[HSE06 hybrid DFT] CsNbS2 (space group P-6m2): bulk modulus = 75 GPa
[r2SCAN meta-GGA] HfNb3O8 (space group R-3m), -2% biaxial strain in the (0001) plane: lattice parameter a = 3.514 angstrom, cell length c = 34.83 angstrom, ρ = 7.826 g/cm3, ⟨d_NN⟩ = 2.148 angstrom
[TM] Mg3N2 (space group P-3m1), -3% biaxial strain in the (11-20) plane: m_h* (harmonic average over directions) = 0.431 m_e, E_strain = 14.01 meV atom⁻¹, mean in-plane normal stress in the tension-positive convention = -6.633 GPa
[SOGGA] ZrNi4Sb (space group No. 216), (001)-plane biaxial strain: +1.2%: magnetic moment = 0.16 μB per atom
[WC] InO (space group No. 92): calculated minimum direct band gap = 2.498 eV
[r2SCAN meta-GGA] Ba2TaO4 (space group No. 139): heat of formation = -3.05 eV/atom
[G0W0+BSE] AgCN (space group R3m), +1% biaxial strain in the (11-20) plane: lowest direct exciton binding energy = 1.060 eV, lowest optically allowed excitonic transition energy = 5.052 eV, refractive index n at 589 nm with electron-hole interaction = 1.868 [experiment: unstrained AgCN (R3m): refractive index 1.685 (at 589 nm, in the basal plane, 298 K)]
[SevenNet-0 (machine-learned potential)] Al2Ga3N3As2 (space group No. 5), (001)-plane biaxial strain: -3%: cell volume per atom = 15.2 Å^3/atom
[PBE0] BaSr2CaS4 (space group Cmmm), -1% biaxial strain in the (001) plane: calculated minimum direct band gap = 3.936 eV
[PBEsol+SOC] SrCu2Si2 (space group No. 139), external pressure of 16 GPa: average DOS within approximately ±0.2 eV of the Fermi level = 0.301 states/eV per atom
[rigid-ion Morse (force field)] ZrTiO4 (space group No. 47), under uniaxial strain of -1.2% in the [010] direction: cell volume per atom = 11.7 Å^3/atom
[rVV10] MnGeSe4 (space group No. 12), ferromagnetic order: lattice parameter a = 12.88 angstrom, lattice parameter b = 3.664 angstrom, cell length c = 6.464 angstrom, ρ = 5.569 g/cm3, ⟨d_NN⟩ = 2.518 angstrom, angle β between the conventional lattice vectors a and c = 119.9 degrees
[r2SCAN+D4] C4H6O2Se2 (space group No. 2), keeping the C4H6O2S2 lattice: m_h* (harmonic average over directions) = 2.562 m_e
[SOGGA] SrHg5P4 (space group No. 164): average DOS within approximately ±0.2 eV of the Fermi level = 0.241 states/eV per atom
[r2SCAN meta-GGA] LaIrSbO6 (space group No. 149): cell volume per atom = 14.0 Å^3/atom
[HSE06 hybrid DFT] LuBiH2O2S2 (space group No. 6): mean bond length between the Bi site and its 3 nearest neighbours = 2.551 angstrom
[DFT (PBEsol)] BaSrCuP2 (space group No. 36): average DOS within approximately ±0.2 eV of the Fermi level = 0.607 states/eV per atom
[DFT (PBEsol)] SrCo2Ga5 (space group Immm): cell volume per atom = 16.9 Å^3/atom
[DFT-LDA] In7GaSe4S4 (space group No. 156), (0001)-plane biaxial strain: -3%: calculated minimum direct band gap = 0.893 eV
[r2SCAN meta-GGA] Cu2ZnSnO4 (space group No. 1) (remark: doubtful): m_h* (harmonic average over directions) = 2.939 m_e
[DFT (PBEsol)] spinel MgTi2O4, under uniaxial strain of +2.4% in the [111] direction: average DOS within approximately ±0.4 eV of the Fermi level = 0.589 states/eV per atom, E_strain = 3.409 meV atom⁻¹, stress along the uniaxial loading direction (positive for tension) = 4.463 GPa
[HSE06 hybrid DFT] Ba3ZnO4 (space group Amm2) (remark: doubtful: two programs disagree under PBEsol): lattice parameter a = 4.014 angstrom
[r2SCAN+D3(BJ)] C9H8INO2S (space group No. 2), external pressure of 6 GPa: lowest optical-branch frequency at the BZ center (negative for an imaginary mode) = 59.62 1/cm
[EAM (force field)] Heusler TiCu2Al: cell volume per atom = 14.5 Å^3/atom [experiment: volume 13.66 Å³/atom (diffraction)]